DFT results

rutile titanium dioxide, -0.75% biaxial strain in the (100) plane; LDA; V/N 10.0 Å3/atom [measured: unstrained TiO2 (P42/mnm): volume = 10.41 Å³/atom (diffraction)]
PtPb intermetallic [P63/mmc]; PET-OMAD-S (machine-learned potential); V/N 22.0 Å3/atom [measured: volume = 21.49 Å³/atom (diffraction)]
indium gallium aluminum phosphide (InGaAl2P4) [P3m1], P3m1 order with 20% unlike pairs; GGA-PBEsol; V/N 21.5 Å3/atom
ScZn2Te3F [P-6m2]; PET-MAD-S 1.6 (machine-learned potential); V/N 21.4 Å3/atom
alpha-alumina [R-3c], at 15 GPa; GGA-PBE; V/N 8.3 Å3/atom [measured: Al2O3 (R-3c) at ambient pressure: volume = 8.47 Å³/atom (diffraction)]
strontium lead chloride (SrPbCl4) [R-3m]; LDA; V/N 26.7 Å3/atom
H4MnO2BrCl [Cm]; GGA-PBE; V/N 15.2 Å3/atom
lithium barium nitride (Li4BaN2) [I41/amd]; GGA-PBEsol; V/N 14.7 Å3/atom